## Ba2ZnWO6 (#225)
DFT-r2SCAN results
volume: 13.5 A^3/atom
measured: volume 13.37 Å³/atom (diffraction)

## BaSb3 (#14), (001) in-plane biaxial strain of -1.2%
DFT-HSE06 results
volume: 36.3 A^3/atom

## InAl5As4P2 (#156), under 2 GPa
DFT-r2SCAN results
volume: 22.4 A^3/atom

## Sr2CaBr6 (#12), ε_[001] = +1.5%, uniaxial
PET-OMAD-S+D3(BJ) (machine-learned potential) results
volume: 31.7 A^3/atom

## TiMo3SSe7 (Pm)
r2SCAN+D3(BJ) results
volume: 20.4 A^3/atom

## K3AlF6 (#87)
DFT-HSE06 results
volume: 15.8 A^3/atom

## RhNi3Al4 (#123)
DFT-HSE06 results
volume: 12.1 A^3/atom

## Pb5SnSe6 (P-3m1), +3% uniaxial strain along [0001]
DFT-PBEsol results
volume: 28.2 A^3/atom

## SiSb4Se7 (P-3m1)
rev-vdW-DF2 results
volume: 25.9 A^3/atom

## Al7P4Sb3 (#146), (11-20) in-plane biaxial strain of -3%
PET-OMat-S (machine-learned potential) results
volume: 23.4 A^3/atom

## Nb8Ni (#69), under 4 GPa
DFT-r2SCAN results
volume: 16.8 A^3/atom

## MgIn2Se4 (#111)
DFT-PBEsol results
volume: 27.8 A^3/atom

## NiCo2Ge2 (#127)
PET-OMat-S (machine-learned potential) results
volume: 12.4 A^3/atom

## In2S2Te (#160), ε_[0001] = -1.5%, uniaxial
rev-vdW-DF2 results
volume: 25.0 A^3/atom

## bixbyite In2O3, (111) in-plane biaxial strain of -0.75%
DFT-r2SCAN results
volume: 13.1 A^3/atom
measured: unstrained In2O3 (Ia-3): volume 12.94 Å³/atom (diffraction)

## UFeS3 (#63)
DFT-r2SCAN results
remark: doubtful: the cell isn't fully relaxed
volume: 19.1 A^3/atom

## hcp Al (#194)
DFT (LDA) results
remark: doubtful: the k-mesh, or the interpolation on it, may be too coarse
volume: 15.9 A^3/atom
measured: Al (Fm-3m): volume 16.41 Å³/atom (diffraction)

## IrNi2Cu2Al5 (#99)
DFT-PBEsol results
volume: 12.5 A^3/atom

## Co2Cu3Al4 (#47)
EAM (force field) results
volume: 16.1 A^3/atom

## Hf4O4TeS3 (#25)
HSE06+D3 results
volume: 14.0 A^3/atom

## C6H3F3 (#15), under 3 GPa
PET-MAD-S 1.6+D3(BJ) (machine-learned potential) results
volume: 9.1 A^3/atom
measured: C6H3F3 (C2/c) at ambient pressure: volume 11.65 Å³/atom (233 K, diffraction)

## ordered Mg0.2Zn0.8S0.2Te0.8 (#119), ε_[110] = +4.5%, uniaxial
DFT-HSE06 results
volume: 28.2 A^3/atom

## CoNi3Ag4 (#160)
DFT-r2SCAN results
remark: doubtful
volume: 14.1 A^3/atom

## FeCo2Zn (#225)
DFT-PBEsol results
volume: 11.0 A^3/atom